First-principles data

crystal, space group, case, functional, remark, result, lab value
SnTi2HfS8, P3m1, under an applied pressure of 2 GPa, DFT-LDA, -, theoretical lowest direct bandgap 0.391 eV, -
Ca4N2Se, Cmcm, under an applied pressure of 10 GPa, HSE, -, theoretical lowest direct bandgap 2.092 eV, -
tin tetrafluoride, C2/c, under an applied pressure of 1 GPa, r2SCAN+D3(BJ), -, theoretical lowest direct bandgap 4.189 eV, -
ordered SnS1.5Se0.5, P-1, -, HSE06+D3(BJ), -, theoretical lowest direct bandgap 1.741 eV, -
KCsPH5, Cm, -, rev-vdW-DF2, -, theoretical lowest direct bandgap 2.485 eV, -
SnMgP2O8, C2/m, -, B3PW91, -, theoretical lowest direct bandgap 5.227 eV, -
ordered In0.25Ga0.75P0.5Sb0.5, Cmm2, uniaxial [100] strain of -1.5%, HSE, -, theoretical lowest direct bandgap 0.471 eV, -
In3Os, P42/mnm, -, HSEsol, -, theoretical lowest direct bandgap 1.208 eV; harmonic mean of the directional hole effective masses 0.562 m_0, -
LaMgNO, Pca21, -, OFR2, -, theoretical lowest direct bandgap 1.597 eV, -
C8H16N2O8S2, P-1, under an applied pressure of 4.5 GPa, HSE06+D3, -, theoretical lowest direct bandgap 4.404 eV, -
CdLi4N2, C2/m, "+2.4% biaxial strain parallel to (0001), zero out-of-plane strain", HSE, -, theoretical lowest direct bandgap 2.430 eV; harmonic mean of the directional hole effective masses 1.103 m_0; median optical transition energy 4.989 eV, -
Ge2O3H2, R-3, -, DD-RSH-CAM, -, theoretical lowest direct bandgap 9.193 eV; median optical transition energy 14.87 eV, -
ordered Hf0.75Zr0.25O2, Cmmm, -, evGW0@r2SCAN, -, theoretical lowest direct bandgap 5.225 eV, -
ordered PtSn0.5Ge0.5Se, P21, "-4.5% biaxial strain parallel to (001), zero out-of-plane strain", HLE17, -, theoretical lowest direct bandgap 0.815 eV, -
C2H6Hg2O6S2, C2/c, at 6 GPa, rVV10, -, theoretical lowest direct bandgap 2.490 eV, -
Bi2PS2, C2/m, -, GGA-PBEsol, doubtful: the gap is so narrow that the bands may be crossed or inverted, theoretical lowest direct bandgap 0.068 eV, -
In7P5As2, I-4m2, -, vdW-DF-cx, -, theoretical lowest direct bandgap 0.319 eV, -
TiCa4SiO8, Cmmm, -, HSE, -, theoretical lowest direct bandgap 4.465 eV, -
orthorhombic BeSiN2, Pna21, +1.5% biaxial strain in the (001) plane, HSE, -, theoretical lowest direct bandgap 6.736 eV; harmonic mean of the directional hole effective masses 0.703 m_0; energy difference ΔE with respect to the unstrained lattice 6.790 meV per atom; average in-plane stress (tensile positive) 8.646 GPa, -
LuY2La3O9, P3m1, "-2.25% biaxial strain parallel to (10-10), zero out-of-plane strain", GGA-PBEsol, -, theoretical lowest direct bandgap 3.443 eV, -
C4MnNS5, C2/c, under an applied pressure of 1 GPa, HSE, -, theoretical lowest direct bandgap 1.891 eV; harmonic mean of the directional hole effective masses 1.350 m_0, -
arsenic(III) telluride, C2/m, -, HSE06+D3(BJ), doubtful: a label or description may not fit the structure that was computed, theoretical lowest direct bandgap 0.568 eV, "As2Te3 (monoclinic, C2/m): band gap = 1.0 eV (0 K)"
Li2SiTe3, Imm2, -, r²SCAN, -, theoretical lowest direct bandgap 0.490 eV, -
Hg3Mg3Se4Te2, P3m1, under an applied pressure of 2 GPa, r²SCAN, doubtful: the gap is so narrow that the bands may be crossed or inverted, theoretical lowest direct bandgap 0.018 eV, -
Cr2AgScO8, I-4m2, under an applied pressure of 4 GPa, HSE, -, theoretical lowest direct bandgap 1.784 eV; harmonic mean of the directional hole effective masses 2.152 m_0, -
Al2Ca2Se3Te2, P-3m1, -, vdW-DF, -, theoretical lowest direct bandgap 1.550 eV, -
ruthenocene (C10H10Ru), -, sheared by +1.5% between the [100] and [001] axes, optB88-vdW, -, theoretical lowest direct bandgap 3.457 eV, -
carbon diselenide, P42/mnm, under an applied pressure of 3 GPa, HSE06+D3, -, theoretical lowest direct bandgap 2.420 eV, -
TiZr2SrBa2O9, P-3m1, -, GW (G₀W₀@r2SCAN), -, theoretical lowest direct bandgap 4.511 eV, -
Pb2Cd3Se3TeS, Cm, -, HSE, -, theoretical lowest direct bandgap 2.121 eV, -
body-centered cubic argon, -, -, GLLB-SC, -, theoretical lowest direct bandgap 15.33 eV, "Ar (fcc, Fm-3m): band gap = 14.2 eV"
tin monotelluride, Pnma, sheared by +5.4% between the [010] and [001] axes, SCAN, -, theoretical lowest direct bandgap 0.602 eV, "unstrained SnTe (rock salt, Fm-3m): band gap = 0.18 eV"